Compound & Symmetry & Case & Method & Result & measured \\
\hline
Ba2InSbSe5 & Cmc21 & - & r2SCAN, corrected for spin-orbit coupling & computed band gap 1.12 eV & band gap = 1.92 eV (powder) \\
monazite-type CrPbO$_{4}$ & - & - & PBEsol & formation energy -1.71 eV per atom & formation enthalpy = -930.9 kJ/mol (298.15 K) \\
ReO3-type ScF$_{3}$ & - & - & B3LYP & static dielectric constant 7.0 & - \\
scheelite-type MoSrO$_{4}$ & - & r2SCAN-optimized structure & HSE06 & computed least direct gap 5.25 eV & - \\
fluorite CdF$_{2}$ & - & - & HSEsol & isotropic shear modulus 35.1 GPa; isotropic Young's modulus 95.6 GPa; isotropic Poisson's ratio 0.363; elastic constant C11 198 GPa; elastic constant C12 76.0 GPa; elastic constant C13 76.0 GPa & shear modulus = 32.62 GPa (fluorite, 295 K, Hill average of single-crystal constants, ultrasonic pulse), Poisson's ratio = 0.36 (fluorite, 295 K, Hill average of single-crystal constants, ultrasonic pulse), C11 = 184 GPa (cubic), C12 = 66.74 GPa \\
monticellite (CaMgSiO4) & Pnma & - & r2SCANh & lattice constant a 11.076 Å; lattice constant b 6.353 Å; lattice constant c 4.804 Å & a = 11.105, b = 6.381, c = 4.821 Å (diffraction, on the paper's own axes) \\
gamma′-Fe$_{4}$N & - & - & LAK & formation energy 0.00 eV per atom & formation enthalpy = -2.5 kcal/mol (298 K) \\
paraelectric SbSI & - & - & HSE06+D3 & elastic constant C33 39.7 GPa; elastic constant C44 31.2 GPa; elastic constant C66 15.1 GPa & - \\